rhombohedral F6 Li2 Mo1 Na1 [R-3], -3% uniaxial strain parallel to [0001] by GGA-PBEsol → volume 11.9 Å³ per atom
LiI [P-3m1], -1% uniaxial strain along [1-100] by rVV10 → volume 31.9 Å³ per atom [experiment: unstrained LiI (Fm-3m): volume = 27.00 Å³/atom (diffraction)]
rhombohedral Al1 As1 Se1 Zn1 [R3m] by r²SCAN → volume 22.8 Å³ per atom
orthorhombic Mo1 N1 Zr1 [Pmn21] by GGA-PBEsol → volume 13.5 Å³ per atom
tetragonal Ge1 Si3 Ti1 W1 [P4mm] by GGA-PBEsol → volume 14.0 Å³ per atom
rhombohedral ordered Cd0.75Hg0.25SbAs [R3m], biaxial ε_∥ = +3%, (0001) plane by r²SCAN → volume 26.7 Å³ per atom
2H-silicon carbide, -3% uniaxial strain parallel to [0001] by AM05 → volume 10.1 Å³ per atom [experiment: unstrained SiC (P63mc): volume = 10.34 Å³/atom (diffraction)]
MgNb2Ni3 [P4/mmm], +0.8% biaxial strain in the (001) plane by PET-OMAD-S (machine-learned potential) → volume 13.8 Å³ per atom
tetragonal ordered Cd0.2Hg0.8S0.2Se0.8 [I-4m2] by HSE → volume 28.7 Å³ per atom
tetragonal B1 C1 In2 Ni4 Rh2 [I4/mmm] by r²SCAN+rVV10 → volume 12.2 Å³ per atom
trigonal Cd1 Te6 Zn5 [P3m1] by MACE-MPA-0 (machine-learned potential) → volume 31.0 Å³ per atom
tetragonal ScTe (scandium monotelluride) [P4/nmm] by CHGNet 0.3.0 (machine-learned potential) (remark: doubtful: it relaxed to a cell whose proportions differ from the given one's by over 8%) → volume 25.4 Å³ per atom [experiment: ScTe (P63/mmc): volume = 24.71 Å³/atom (293 K, diffraction)]
YAgTe2 [Pmm2] by GGA-PBEsol → volume 27.1 Å³ per atom
rhombohedral ordered ZnSe0.8Te0.2 [R3m] by DFT-LDA → volume 22.9 Å³ per atom
orthorhombic As2 B3 Sb1 [Imm2] by OFR2 → volume 15.1 Å³ per atom
tetragonal Ag1 Bi1 Sr1 [I41md] by r²SCAN+D3(BJ) → volume 30.8 Å³ per atom [experiment: Ag1 Bi1 Sr1 (P63/mmc): volume = 29.10 Å³/atom (diffraction)]